Ge₂NiPd(100) (#31), 3.6 Å thick film
functional: PBE
work function Φ: 4.80 eV

VSe2 (P-3m1), sheet, 2 layers
functional: r²SCAN+rVV10
work function Φ: 5.22 eV
experiment: VSe2 (P-3m1): work function = 5 eV (film, 1 layer, 300 K, synchrotron photoemission)

Al₇Cu(112̄0) (#166), 5.7 Å thick film
functional: LDA
work function Φ: 4.15 eV

GaIn₃Te₄(100) (#121), 12.3 Å thick film
functional: LDA
work function Φ: 4.81 eV

Ti2CN (P4/mmm), (110) surface, 6.4 Å film
functional: LDA
work function Φ: 3.75 eV

EuO (Fm-3m), (110) surface, 8.8 Å film
functional: PBEsol
work function Φ: 2.36 eV
experiment: EuO (Fm-3m): work function = 2 eV

NiTi₂(111) (#225), 16.7 Å thick film
functional: PBE
work function Φ: 2.26 eV

NiAs-type CrTe(112̄0), 10.1 Å thick film
functional: PBEsol
work function Φ: 4.21 eV

SnBi2Te4, I substituting for Te (6-fold site) in a sheet, 25% I
functional: WC
remark: doubtful
work function Φ: 3.96 eV

Al₂CuNi(010) (#8), 7.3 Å thick film
functional: PBE
work function Φ: 4.23 eV

NSc, slab model of the (001) surface, thickness ≈ 11 Å
functional: PBEsol
work function Φ: 3.57 eV

HfZr, slab model of the (112̄0) surface, ~8 Å thick, outermost Hf replaced by Mg
functional: LDA
work function Φ: 3.46 eV

FeSi₂V(001) (#4), 9.1 Å thick film
functional: PBEsol
remark: doubtful
work function Φ: 4.03 eV

TiVO4 (Cmmm), (010) surface, 9.8 Å film
functional: PBEsol
work function Φ: 5.24 eV

C₃HfTa₂(001) (#139), 6.7 Å thick film
functional: rev-vdW-DF2
work function Φ: 3.72 eV

Ge₂Ni₆P(101̄0) (#189), 15.9 Å thick film
functional: PBEsol
work function Φ: 4.86 eV